First-principles data

With HSE06 hybrid DFT, we obtain for MgWN2 (space group P63/mmc) a theoretical Eg of 1.56 eV.
Calculations on Li5NBr2 (space group Immm) with WC yield a theoretical Eg of 2.13 eV.
With B3LYP, we obtain for CaIn2Se4 (space group P-42m) a theoretical Eg of 2.20 eV.
With r2SCANh, we obtain for KMgBiI6 (space group P312) ((0001) biaxial strain, ε = +1%) a theoretical Eg of 3.69 eV.
Calculations on AgNaAl2Te4 (space group I-4) with DD-r2SCANH yield a theoretical Eg of 2.70 eV.
With r2SCAN meta-GGA, we obtain for NbCo3Ge2 (space group P4/mmm) a theoretical Eg of 0.00 eV.
Calculations on Ba2PtNiS6 (space group Fm-3m) (at 1 GPa) with HSE06 hybrid DFT yield a theoretical Eg of 0.00 eV.
Calculations on BaSrHgGe (space group F-43m) (on the lattice of BaSrHgSn) with sX-LDA (remark: doubtful: the gap is so narrow that the bands may be crossed or inverted) yield a theoretical Eg of 0.09 eV.
Calculations on Y3Ta2N5O2 (space group I4/mmm) with TPSS yield a theoretical Eg of 0.51 eV.
With GGA-PBEsol, we obtain for ordered PbZr0.5Ti0.5N2 (space group P4mm) a theoretical Eg of 0.29 eV.
With DFT-LDA, we obtain for ordered BeSiP1.5As0.5 (space group C2) a theoretical Eg of 0.81 eV.
With DFT-LDA, we obtain for C7H6N2 (space group P2_1) (external pressure of 1 GPa) a theoretical Eg of 3.26 eV.
With r2SCAN-L, we obtain for Y3ScGa4 (space group Im-3m) a theoretical Eg of 0.00 eV.
With GGA-PBEsol, we obtain for Sr2Ti2O5 (space group Pmmm) a theoretical Eg of 0.00 eV.
With GGA-PBEsol, we obtain for PdNi3B2 (space group Fmm2) (uniaxial strain ε = -1% along [100]) a theoretical Eg of 0.00 eV.
Calculations on Ni2AuAgPb4 (space group P2/m) with HSE06 hybrid DFT yield a theoretical Eg of 0.00 eV.
Calculations on Pb2CdSnSe2S2 (space group Pm) ((100) biaxial strain, ε = -1.6%) with SOGGA11 yield a theoretical Eg of 0.00 eV.
As measured, WO3 (P21/c) has a band gap of 2.8 eV (n-type). Calculations on beta-tungstic oxide (space group Pbcn) ((001) biaxial strain, ε = -3%) with r2SCAN meta-GGA yield a theoretical Eg of 2.05 eV.
With rSCAN, we obtain for PtPdNi2SiGe3 (space group Pm) (-2.4% uniaxial strain along [001], other dimensions held) a theoretical Eg of 0.00 eV.
With GGA-PBEsol, we obtain for Hg3STe2 (space group P1) a theoretical Eg of 0.48 eV.
With PBEsol+DMFT, we obtain for Ti4CuTe8 (space group F-43m) a theoretical Eg of 0.00 eV.
Calculations on Fe2RuNi2Cu (space group C2) (moments aligned ↑↑↓) with HSEsol yield a theoretical Eg of 0.00 eV.
With HSE06+D3, we obtain for YAlCl6 (space group C2) a theoretical Eg of 5.99 eV.
With B3PW91, we obtain for C4H8N3O4P (space group P1) a theoretical Eg of 5.00 eV.
Calculations on ScBr2I (space group C2/m) ((001) biaxial strain, ε = +2.4%) with RS-DDH yield a theoretical Eg of 4.35 eV.
Calculations on ZrPt2S6 (space group C2/m) with TASK yield a theoretical Eg of 1.36 eV.
Calculations on CdZrSi2O7 (space group C2) with HSE06 hybrid DFT yield a theoretical Eg of 5.46 eV.
With HSE06 hybrid DFT, we obtain for Y2ScBiS6 (space group C2/m) (using the Y2LuScS6 cell parameters) a theoretical Eg of 0.96 eV.
Calculations on C34H16 (space group P2_1/c) ((001) biaxial strain, ε = -1.5%) with SCAN+rVV10 yield a theoretical Eg of 1.55 eV.
Experiment gives unstrained Ni3Si (Pm-3m) a band gap of 0 eV (metallic, no gap). Calculations on trinickel silicide (space group Pm-3m) ((110) biaxial strain, ε = -2%) with HSE06 hybrid DFT yield a theoretical Eg of 0.00 eV.
In the lab, KTaO3 (Pm-3m) shows a band gap of 3.5 eV (powder, diffuse reflectance). With DD-r2SCANH, we obtain for KTaO3 (space group Pm-3m) a theoretical Eg of 4.01 eV.
Calculations on NbMoCr3C2 (space group Cm) (-1% uniaxial strain along [001]) with HSEsol yield a theoretical Eg of 0.00 eV.